First-principles data

monoclinic Na2AgCuF6 [P2_1/c] by r²SCAN → volume 12.6 Å³/atom
hexagonal Zr2FeGa3 [P6_3/mmc] by r²SCAN → volume 16.5 Å³/atom
monoclinic NiIrGe2 [P2_1/m] by r²SCAN → volume 14.6 Å³/atom
monoclinic Au8Ga2Sn [C2/m] by r²SCAN → volume 18.8 Å³/atom
LaPdGa2 [R-3m] by r²SCAN → volume 21.4 Å³/atom
trigonal Rb3CaHg2F9 [P-3m1] by r²SCAN → volume 18.3 Å³/atom
hexagonal Mg4In3 [P6_3/m] by r²SCAN → volume 23.0 Å³/atom
trigonal Sr10O(PO4)6 [P3] by r²SCAN → volume 14.6 Å³/atom
orthorhombic ScIn2 [Pnma] by r²SCAN → volume 22.9 Å³/atom
monoclinic Li3Nd2PmSe6 [C2/m] by r²SCAN → volume 24.8 Å³/atom
hexagonal YMgAl [P6_3/mmc] by r²SCAN → volume 22.9 Å³/atom
rhombohedral K2ScInI6 [R3] by r2SCAN+rVV10 → volume 42.9 Å³/atom
tetragonal LaZrIr2Zn [I-4m2] by r²SCAN → volume 20.5 Å³/atom
cubic Li2AgAl [F-43m] by r²SCAN → volume 15.4 Å³/atom [lab value: volume 16.00 Å³/atom (diffraction)]
orthorhombic Sc3IrPd2 [Cmmm] by r²SCAN → volume 17.4 Å³/atom
trigonal Hg3PF6 [P-31m] by r²SCAN → volume 16.1 Å³/atom